DFT results

Q: What does optPBE-vdW give for Cr4AgZnSe8 (F-43m)?
A: The DOS near EF (about ±0.4 eV) is 0.348 states/eV per atom, the spin polarisation of the electronic states near the Fermi level is 68.71 % and the maximum spin magnetic moment on a single atom is 2.919 Bohr magnetons.

Q: What does PBEsol+SOC give for D019 MoCo3 (P63/mmc)?
A: The net spin moment is 0.19 μB per atom.

Task: estimate the vdW-DF-C09 result for PdSn4 (Ccce) (+3% uniaxial strain along [100]).
Answer: DOS near EF (about ±0.2 eV) 0.396 states/eV per atom and stress along the uniaxial loading direction (positive for tension) 1.946 GPa

Task: estimate the HSE result for RbNaCu2H4 (rubidium sodium copper hydride) (F-43m).
Answer: density ρ 3.598 g/cc, mean NN distance 2.025 angstrom, a-axis lattice constant 7.619 angstrom and avg. NN distance at the Na site (20 neighbors) 3.214 angstrom

Task: estimate the r²SCAN result for Sr2ScAgO6 (strontium scandium silver oxide) (Fm-3m).
Answer: density ρ 5.451 g/cc, mean NN distance 2.148 angstrom, a-axis lattice constant 8.024 angstrom and avg. NN distance at the Ag site (6 neighbors) 1.966 angstrom

Task: estimate the SevenNet-0 (machine-learned potential) result for Ga3B5N7P (P3m1).
Answer: lowest optical phonon frequency at Γ (imaginary shown as negative) 54.32 cm⁻¹

Q: What does SOGGA give for RuRhPtAl intermetallic (F-43m)?
A: The lowest optical phonon frequency at Γ (imaginary shown as negative) is 93.77 cm⁻¹.

Task: estimate the r2SCAN+D3(BJ) result for C20H20F6O4PS12 (P-1) (at 1 GPa).
Answer: volume 11.0 Å³ per atom
Experimentally, C20H20F6O4PS12 (P-1) at ambient pressure has a volume of 12.20 Å³/atom (293 K, diffraction).